PET-OMAD-S (machine-learned potential) run on hexagonal BiAuCa [P63/mmc] finished: volume = 26.5 Å³ per atom [expt.: BiAuCa (F-43m): volume 26.80 Å³/atom (diffraction)]
rVV10 run on cubic niobium(IV) sulfide (NbS2) [Pa-3] finished: volume = 19.4 Å³ per atom
SevenNet-l3i5 (machine-learned potential) run on trigonal Ga6NP4As [P3m1] finished: volume = 19.6 Å³ per atom
DFT (r2SCAN) run on Ni2AuIn [P4/mmm] finished: volume = 14.4 Å³ per atom
SevenNet-0 (machine-learned potential) run on tetragonal Ge3SeTe2 [I4/mmm] finished: volume = 25.9 Å³ per atom
DFT (PBEsol) run on germanium-III, +0.5% biaxial strain parallel to (001) finished: volume = 20.6 Å³ per atom [expt.: unstrained Ge (P43212): volume 20.45 Å³/atom (diffraction)]
EAM (force field) run on monoclinic Ni3Pt4Co2 [C2/m] finished: volume = 12.5 Å³ per atom
SOGGA run on tetragonal LaHg5Sr4 [P4/mmm] finished: volume = 29.5 Å³ per atom
SevenNet-l3i5 (machine-learned potential) run on Sr2ErPt4Ga3 [P-4m2] finished: volume = 21.7 Å³ per atom
PET-OMAD-S (machine-learned potential) run on tetragonal tungstia (WO3) [P-421m] finished: volume = 13.9 Å³ per atom [expt.: WO3 (P21/c): volume 13.22 Å³/atom (diffraction)]
PET-OMat-S (machine-learned potential) run on rhombohedral SrPb4Te5 [R-3m], -1.6% biaxial strain parallel to (0001) finished: volume = 35.6 Å³ per atom
MACE-MPA-0 (machine-learned potential) run on tetragonal calcium wolframate (CaWO4) [I41/a] finished: volume = 13.7 Å³ per atom [expt.: volume 13.03 Å³/atom (diffraction)]
MACE-MPA-0 (machine-learned potential) run on tetragonal NiNa2Cl5 [I4mm] (remark: doubtful: it relaxed to a cell whose proportions differ from the given one's by over 8%) finished: volume = 29.9 Å³ per atom
PET-MAD-S 1.6 (machine-learned potential) run on Cd5Se4Te [R3m], +1% biaxial strain in the (11-20) plane finished: volume = 30.4 Å³ per atom
PET-OMAD-S (machine-learned potential) run on monoclinic In4BaAs2 [C2/m] finished: volume = 27.3 Å³ per atom
r²SCAN+D3(BJ) run on triclinic C6H6In2F2O4 [P-1], at 1 GPa finished: volume = 10.2 Å³ per atom
DFT (r2SCAN) run on Cs2MgGeS4 [I-42m] finished: volume = 29.1 Å³ per atom
HSE06+D3(BJ) run on orthorhombic argentic fluoride (AgF2) [Cmce] finished: volume = 14.5 Å³ per atom [expt.: AgF2 (Pbca): volume 13.80 Å³/atom (diffraction)]
MACE-MPA-0 (machine-learned potential) run on monoclinic CeK3P2S8 [P21/c] finished: volume = 27.6 Å³ per atom [expt.: volume 26.32 Å³/atom (diffraction)]
DFT (PBEsol) run on trigonal Bi2Ag3Ce [P-3m1] finished: volume = 23.5 Å³ per atom
EAM (force field) run on trigonal TiNi [P31m], at 4 GPa (remark: doubtful) finished: volume = 13.7 Å³ per atom [expt.: TiNi (P21/m) at ambient pressure: volume 13.64 Å³/atom (diffraction)]
DFT (PBEsol) run on monoclinic RhCo2Nb3 [Cm] finished: volume = 14.2 Å³ per atom
DFT (PBEsol) run on rhombohedral Co2VSi3 [R3m], uniaxially strained by +1% along [0001] finished: volume = 12.8 Å³ per atom
PET-OMAD-S (machine-learned potential) run on NbIr3 [P63/mmc] finished: volume = 14.6 Å³ per atom [expt.: NbIr3 (Pm-3m): volume 14.75 Å³/atom (diffraction)]
DFT (PBEsol) run on cubic TiSnBa2O6 [Fm-3m], uniaxially strained by -4.5% along [110] finished: volume = 13.0 Å³ per atom
DFT (r2SCAN) run on trigonal ordered Zr0.75Ti0.25Sb [P-3m1] finished: volume = 24.2 Å³ per atom
DFT (PBEsol) run on orthorhombic Ag3CuLaSi2 [Amm2], +1.5% biaxial strain parallel to (001) finished: volume = 17.8 Å³ per atom
DFT (PBEsol) run on Li3Ag2Cu [Amm2], -3% biaxial strain in the (001) plane finished: volume = 14.5 Å³ per atom
hybrid DFT (HSE06) run on hexagonal ScZrB4 [P6/mmm] finished: volume = 10.1 Å³ per atom
DFT (r2SCAN) run on rhombohedral CrV2TiC4 [R3m] (remark: doubtful: a missing or small moment may come from starting with too little spin, or none) finished: volume = 9.1 Å³ per atom
PET-OMat-S (machine-learned potential) run on TaRh5 [Cmmm], -0.5% biaxial strain in the (010) plane finished: volume = 14.5 Å³ per atom
rVV10 run on rhombohedral BiSnCu [R-3m] finished: volume = 25.7 Å³ per atom